When a 2D form of GeAs₂STe₃ is calculated with DFT-LDA (remark: doubtful), the electron affinity χ is 4.88 eV.
When orthorhombic TiIrCoNi (Pmmm) is calculated with DFT (PBEsol), the formation enthalpy is -0.52 eV atom⁻¹.
We ran PET-OMat-S (machine-learned potential) on orthorhombic AuAg₂Pd₃ (Amm2) and found that its bulk modulus K is 132 GPa.
We ran PBE0@PBE on MgTe (F-43m) and found that its calculated VBM–CBM gap is 4.04 eV. Measurements on it find a band gap of 3.67 eV (2 K).
When anatase TiO2 (I41/amd) (-1% biaxial strain in the (100) plane) is calculated with Buckingham (force field), the energy relative to the unstrained structure is 2.904 meV atom⁻¹ and the average in-plane stress (σ_xx + σ_yy)/2 (tensile > 0) is -4.196 GPa.
When AuAgSn (R3m) is calculated with r2SCAN meta-GGA (remark: doubtful), the average Fermi velocity is 9.438 10⁵ m/s.
When orthorhombic In₂Ga₃P₄As (Imm2) (under biaxial strain of +0.8% in the (010) plane) is calculated with DFT (PBE), the atomic volume is 23.9 A^3/atom.
We ran r2SCAN meta-GGA on orthorhombic WO₃ (tungsten trioxide) (Cmcm) (+3% shear deformation between [001] and [100]) (remark: without LO-TO splitting) and found that its highest optical phonon frequency at Γ is 1009 cm^-1.
When triclinic Zn₄SnGeSi₂N₈ (P1) is calculated with PET-OMAD-S (machine-learned potential), the formation enthalpy is -0.54 eV atom⁻¹.
We ran DFT (PBE) on tetragonal strontium titanate and found that its energy relative to the P63/mmc phase is -38.84 meV atom⁻¹.
We ran MACE-MPA-0 (machine-learned potential) on hexagonal MoTaS₂Se₂ (P6̄m2) (remark: doubtful: it includes the strain energy of another functional's geometry) and found that its formation enthalpy is -0.78 eV atom⁻¹.
When Ti2Pt2GeSi (P-4m2) is calculated with DFT (PBEsol) (remark: without LO-TO splitting), the highest optical phonon frequency at Γ is 340 cm^-1.
We ran DFT-LDA on BeAu4S6 (R-3m) and found that its atomic volume is 21.4 A^3/atom.
When monoclinic ScCu₂InO₄ (C2/m) is calculated with DFT (PBEsol), the CBM effective mass is 0.51 mₑ.
When trigonal ZrTaAlC (P3m1) is calculated with DFT (PBE), the D_calc is 8.182 g/cm³, the average distance from each atom to its closest neighbor is 2.402 Å, the a is 3.194 Å and the cell parameter along the c axis is 28.59 Å.
When MgZnO2 (Pmn21) is calculated with rigid-ion Morse (force field), the atomic volume is 11.8 A^3/atom.